Simulation summary

According to rev-vdW-DF2, a (100)-oriented surface of Ca3Au (Pnma) (11.7 Å thin film) (remark: doubtful: it includes the strain energy of another functional's geometry) has a surface energy σ of 0.7 J m-2. According to DFT-PBEsol, a (001)-oriented surface of Pt2Mo-type VNi2 (Immm) (11.3 Å thin film) has an average DOS within approximately ±0.2 eV of the Fermi level of 1.192 states/eV per atom. At the MACE-MPA-0 (machine-learned potential) level, ordered Hf0.5Ti0.5Se2 (Pc) (remark: without LO-TO splitting) shows a highest optical phonon frequency at Γ of 193 cm-1. According to SevenNet-l3i5 (machine-learned potential), Cs3BiSbBr9 (P3m1) has an E_form of -1.3 eV/atom. At the DFT (LDA) level, PbGeSi6C6Sn2 (Pm) shows a volume per atom of 14 Å³/atom. At the WC level, a Hg-on-Y substitution (HgY) in YAlN2 (R-3m) (on 1 of 7 sublattice sites) shows a calculated largest spacing between adjacent energy levels near the Fermi level of 0.918 eV and a calculated energy gap between occupied and unoccupied states of 0.000 eV. At the r²SCAN+rVV10 level, a S-on-Se substitution (SSe) in SbSeI (antimony selenoiodide) (P21/c) (on 1 of 12 sublattice sites) (remark: doubtful: it includes the strain energy of another functional's geometry) shows a substitution energy of -0.1 eV. According to SevenNet-l3i5 (machine-learned potential), ordered Hf0.5Zr0.5O2 (P21) has a volume per atom of 12 Å³/atom. At the PET-OMAD-S (machine-learned potential) level, Al6P3Sb2As (C2) shows a volume per atom of 23 Å³/atom. At the RPBE level, the (11-20) surface of ScCuTe2 (P3m1) (6.4 Å film) shows an ionization potential (IP) of 4.6 eV. Measurements on SnO2 (P42/mnm) find an electron affinity of 4.5 eV. According to HSE06@PBE, a (100)-oriented surface of rutile tin dioxide (P42/mnm) (11.9 Å thin film) has a conduction band minimum below the vacuum level of 6.3 eV. At the MACE-MPA-0 (machine-learned potential) level, LiZn2Mn3O8 (R3m) shows a maximum phonon frequency at Γ (simulation cell) of 579.2 cm-1. At the r²SCAN+D3(BJ) level, the neutral Ge vacancy (VGe) (site 4 of 5) in ordered Si0.5Ge2.5N4 (Pm) (supercell of 42 atoms) shows a total spin magnetic moment of the cell of 4 Bohr magnetons and a highest spin magnetic moment among all atomic sites of 0.666 Bohr magnetons. At the PBE+D3(BJ) level, a (010)-oriented surface of CdHg4Se4Te (Imm2) (6.7 Å thin film) shows a conduction band minimum below the vacuum level of 4.5 eV. In experiments on LaAlO3 (Pm-3m), the volume is 11.11 Å³/atom (diffraction). According to SevenNet-0 (machine-learned potential), LaAlO3 (lanthanum aluminate) (I4/mcm) has a volume per atom of 11 Å³/atom. At the RPBE+D3 level, the (111) surface of LiAu3 (Pm-3m) (6.9 Å film) (remark: doubtful: it includes the strain energy of another functional's geometry) shows a surface energy σ of 1.5 J m-2.